{"compound": "YbMnO3", "space_group": "Pnma", "method": "r²SCAN+U", "atomic volume [Å^3/atom]": 10.9, "experimental value": "volume 11.02 Å³/atom (diffraction)"}
{"compound": "BaIn2Te4", "space_group": "Cccm", "method": "HSE", "atomic volume [Å^3/atom]": 38.8}
{"compound": "Y2CS", "space_group": "P6_3/mmc, No. 194", "method": "r²SCAN", "atomic volume [Å^3/atom]": 19.2}
{"compound": "Co2VGe", "space_group": "Fm-3m, No. 225", "method": "r²SCAN", "atomic volume [Å^3/atom]": 11.7}
{"compound": "ErBe13", "space_group": "Fm-3c, No. 226", "method": "r²SCAN", "atomic volume [Å^3/atom]": 9.3}
{"compound": "Zn(IO3)2", "space_group": "P21", "method": "r²SCAN+U", "atomic volume [Å^3/atom]": 14.9}
{"compound": "alpha-CoV2O6", "space_group": "C2/m", "method": "r²SCAN+U", "atomic volume [Å^3/atom]": 11.2, "experimental value": "CoV2O6 (C2): volume 11.12 Å³/atom (diffraction)"}
{"compound": "CuCd(AsO4)(OH)", "space_group": "Pnma", "method": "r²SCAN+U", "atomic volume [Å^3/atom]": 11.0}
{"compound": "EuY2O4", "space_group": "Fd-3m, No. 227", "method": "r²SCAN", "atomic volume [Å^3/atom]": 16.5}
{"compound": "τ-boride Nb2Co21B6", "method": "revTPSS", "atomic volume [Å^3/atom]": 9.6}
{"compound": "Ti2WIn", "space_group": "Fm-3m", "method": "r²SCAN", "atomic volume [Å^3/atom]": 17.1}
{"compound": "LiSO3Cl", "space_group": "C2/m, No. 12", "method": "r²SCANh", "atomic volume [Å^3/atom]": 17.2}
{"compound": "ScZrGe4", "space_group": "Amm2, No. 38", "method": "r²SCAN", "atomic volume [Å^3/atom]": 18.3}
{"compound": "Cu2ZrSeS2", "space_group": "C2/m, No. 12", "method": "r²SCAN", "atomic volume [Å^3/atom]": 20.2}
{"compound": "Ce6WO12", "space_group": "R-3, No. 148", "method": "r²SCAN", "atomic volume [Å^3/atom]": 15.2}
{"compound": "Pb4SnS5", "space_group": "R-3m", "method": "r²SCAN", "atomic volume [Å^3/atom]": 26.2}
{"compound": "ScZr2N3", "space_group": "P-3m1, No. 164", "method": "r²SCAN", "atomic volume [Å^3/atom]": 11.8}
{"compound": "Ta3Cr8Al", "space_group": "P3m1, No. 156", "method": "r²SCAN", "atomic volume [Å^3/atom]": 13.4}
{"compound": "Pd5ZnAs", "space_group": "P4/mmm, No. 123", "method": "r²SCAN", "atomic volume [Å^3/atom]": 15.4}
{"compound": "La3Mg7Sn4", "space_group": "C2/m, No. 12", "method": "r²SCAN", "atomic volume [Å^3/atom]": 26.2}
{"compound": "Cu3SiO5", "space_group": "C2/m, No. 12", "method": "r²SCAN+U", "atomic volume [Å^3/atom]": 11.6}
{"compound": "Y2InSe", "space_group": "P63/mmc", "method": "r²SCAN", "atomic volume [Å^3/atom]": 26.9}
{"compound": "Cs2TiO3", "space_group": "Cmcm, No. 63", "method": "r²SCAN+rVV10", "atomic volume [Å^3/atom]": 19.3}
{"compound": "PbNd2Si2Se8", "space_group": "Cc, No. 9", "method": "r²SCAN+rVV10", "atomic volume [Å^3/atom]": 26.8}